DFT results

crystal  space group  experimental value  functional  calculated VBM–CBM gap [eV]
PSb3Sc4  Cmmm, no. 65  -  HSE06  0.0
BaBi  C2/m, no. 12  -  HSE06  0.0
Ca2PdZn6  P-3m1, no. 164  -  r²SCAN  0.0
EuZrS3  Pnma  optical gap 1.09 eV (at an unstated temperature, by ultraviolet-visible-near-infrared spectroscopy)  HSE06  0.5